formula	symmetry	case	functional	result	observed
EuBeSiO4	I-4	-	HISS	calculated electronic band gap at the HISS level 3.95 eV; calculated HISS minimum direct gap minus fundamental gap 0.06 eV	-
F4MnNa	C2/m	compare: structure	DFT-LDA	DFT-LDA atomic volume 12.15 Å³ per atom; E_form calculated within the LDA -2.666 eV atom⁻¹; largest atomic magnetic moment in the local density approximation 3.06 Bohr magnetons	F4MnNa (P21/c): volume = 12.78 Å³/atom (diffraction)